{"formula": "W₂MoGe₂Si₄", "sg": "No. 42", "case": "neutral Si vacancy (next to 2 Ge, 3 Mo, 3 Si and 2 W), 27-site supercell, all Δμ = 0 relative to the elemental phases", "xc": "LAK", "remark": "doubtful: it includes the strain energy of another functional's geometry", "defect formation energy [eV]": 2.35}
{"formula": "CdHgZn2S4", "sg": "Pm", "xc": "MACE-MPA-0+D3(BJ) (machine-learned potential)", "incompressibility [GPa]": 65}
{"formula": "WMo₂S₄Se₂", "case": "two-dimensional crystal", "xc": "PBEsol", "theoretical band gap E_g [eV]": 1.73}
{"formula": "Al₄GaAs₅", "sg": "No. 8", "xc": "PBEsol", "volume per atom [Å^3/atom]": 22.9}
{"formula": "WRu", "sg": "Amm2", "xc": "PBE", "volume per atom [Å^3/atom]": 15.1}
{"formula": "sulvanite-type Cu₃TaS₄", "sg": "No. 215", "xc": "r2SCAN", "theoretical density [g/cc]": 5.008, "average nearest-neighbor distance [Å]": 2.325, "cell length a [Å]": 5.493, "average bond length from S to its 4 closest atoms [Å]": 2.343, "experiment": "a = 5.519 Å (powder, X-ray diffraction)"}
{"formula": "Z phase (NbCrN)", "case": "neutral interstitial H atom, 24-atom simulation cell", "xc": "PBE", "density of states within about 0.4 eV of the Fermi energy [states/eV per atom]": 0.411}
{"formula": "C", "sg": "Fd-3m", "case": "Al substituting for C, 1 in 54", "xc": "PET-MAD-S 1.6+D3(BJ) (machine-learned potential)", "energy of substitution [eV]": 7.33}
{"formula": "Zn₂SO", "sg": "No. 123", "xc": "HSE06", "theoretical band gap E_g [eV]": 0.96, "experiment": "ZnO0.5S0.5 (alloy): band gap = 2.6 eV (film)"}
{"formula": "Co₂InSb", "sg": "No. 12", "xc": "MACE-MPA-0 (machine-learned potential)", "lowest Γ-point phonon frequency excluding acoustic modes (imaginary reported as negative) [cm^-1]": 67.58}
{"formula": "RbInTe₂(101) surface", "sg": "No. 140", "case": "8.5 Å thick film", "xc": "HSE06@PBE", "CBM depth below vacuum [eV]": 2.96}
{"formula": "Si₅C₄Ge", "sg": "No. 8", "xc": "r2SCAN", "density of states within about 0.4 eV of the Fermi energy [states/eV per atom]": 0.089}